compound  symmetry  system  method  remark  result  measured
TaPt2 intermetallic  Cmcm  -  MS-B86bl  -  N(E) within ~0.2 eV of E_F 0.388 states/eV per atom  -
yttrium hafnium germanide (YHfGe)  P4/nmm  -  r2SCAN  -  N(E) within ~0.2 eV of E_F 0.657 states/eV per atom; isotropically averaged Drude plasma energy 2.869 eV; Drude plasma frequency for light polarized in the basal plane 3.339 eV; Drude plasma energy ħω_p along the c axis 1.551 eV; orientationally averaged ρλ figure of merit 21.67 10⁻¹⁶ Ω m²; ρλ perpendicular to the c-axis 16.29 10⁻¹⁶ Ω m²  -
Sb4AlN5  R3m  at the lattice parameters of In4AlN5  PBEsol  -  N(E) within ~0.2 eV of E_F 0.326 states/eV per atom  -
Mn2FeNi intermetallic  Pmm2  at a pressure of 6 GPa  SG4  -  N(E) within ~0.2 eV of E_F 1.143 states/eV per atom; ⟨v_F⟩ 2.217 10⁵ m/s  -
TiAu5 intermetallic  Cmmm  at a pressure of 15 GPa  LDA  -  N(E) within ~0.2 eV of E_F 0.808 states/eV per atom; spin polarization near the Fermi level 12.68 %; largest on-site spin moment 0.243 μ_B  -
Ca2RhAuN  P4/mmm  -  r2SCAN  -  N(E) within ~0.2 eV of E_F 0.370 states/eV per atom; isotropically averaged Drude plasma energy 4.955 eV; Drude plasma frequency for light polarized in the basal plane 2.832 eV; Drude plasma energy ħω_p along the c axis 7.590 eV; orientationally averaged ρλ figure of merit 14.65 10⁻¹⁶ Ω m²; ρλ perpendicular to the c-axis 39.70 10⁻¹⁶ Ω m²  -
CsZn4P2As  P4/mmm  at the lattice parameters of CsCd4P2As  PBEsol  -  N(E) within ~0.2 eV of E_F 0.176 states/eV per atom  -
Hf3Pd2Zn intermetallic  P4mm  -  HSE06  -  N(E) within ~0.2 eV of E_F 0.617 states/eV per atom  -
Y2LuGaN  P4/mmm  -  HSE06  -  N(E) within ~0.2 eV of E_F 0.329 states/eV per atom  -
Nb2IrCo3 intermetallic  R-3m  -  WC  -  N(E) within ~0.2 eV of E_F 1.559 states/eV per atom  -
YScCTe  P-6m2  at the lattice parameters of YScCSe  LDA  -  N(E) within ~0.2 eV of E_F 0.213 states/eV per atom  -
Ni5Ag intermetallic  P4/mmm  -  r2SCAN+SOC  -  N(E) within ~0.2 eV of E_F 1.163 states/eV per atom; largest on-site spin moment 0.753 μ_B; maximum on-site orbital magnetic moment (absolute value) 0.057 μ_B  -
strontium zinc germanide (SrZn2Ge2)  P-3m1  at the lattice parameters of SrSn2Ge2  r2SCAN  -  N(E) within ~0.2 eV of E_F 0.589 states/eV per atom; isotropically averaged Drude plasma energy 3.207 eV; Drude plasma frequency for light polarized in the basal plane 3.146 eV; Drude plasma energy ħω_p along the c axis 3.326 eV; orientationally averaged ρλ figure of merit 22.34 10⁻¹⁶ Ω m²; ρλ perpendicular to the c-axis 21.80 10⁻¹⁶ Ω m²  -
cobalt nitride (Co4N)  Pm-3m  (001) in-plane biaxial strain of +2.4%  r2SCAN+SOC  -  N(E) within ~0.2 eV of E_F 0.946 states/eV per atom; largest on-site spin moment 2.099 μ_B; maximum on-site orbital magnetic moment (absolute value) 0.080 μ_B  Co4N (Pm-3m): ordered moment = 1.75 μB (film, for Co, 17 K, polarised neutron reflectivity at 0.5 T)
Ru7Rh  Fm-3m  -  LDA  -  N(E) within ~0.2 eV of E_F 1.023 states/eV per atom  -
TiRhAl  P63/mmc  -  r2SCAN+rVV10  -  N(E) within ~0.2 eV of E_F 0.644 states/eV per atom  -
Mg6AgGa2 intermetallic  P-62m  -  PBEsol  -  N(E) within ~0.2 eV of E_F 0.361 states/eV per atom  -
YZn2 intermetallic  P-62m  -  r2SCAN+SOC  -  N(E) within ~0.2 eV of E_F 0.752 states/eV per atom  -
Hg4MnSe2Te3  Imm2  -  r2SCAN+rVV10  not the ground state  N(E) within ~0.2 eV of E_F 0.044 states/eV per atom; spin polarization near the Fermi level 77.40 %; largest on-site spin moment 4.522 μ_B  -
BAl3Sb4  R3m  -  LDA  -  N(E) within ~0.2 eV of E_F 0.031 states/eV per atom  -
tantalum silicide (Ta2Si)  I4/mcm  -  rMS-RPBEl  -  N(E) within ~0.2 eV of E_F 0.540 states/eV per atom  -
barium iridium nickel oxide (Ba2IrNiO6)  Fm-3m  -  PBEsol  doubtful  N(E) within ~0.2 eV of E_F 0.333 states/eV per atom; largest on-site spin moment 1.677 μ_B  -
TiPtSSe3  Pm  -  rVV10  -  N(E) within ~0.2 eV of E_F 0.104 states/eV per atom; modulus of rigidity (Hill average) 23.36 GPa; E_VRH 59.29 GPa; VRH Poisson's ratio 0.269  -
Sb3GaN2As2  Cmm2  at the lattice parameters of In3GaN2As2  LDA  -  N(E) within ~0.2 eV of E_F 0.326 states/eV per atom  -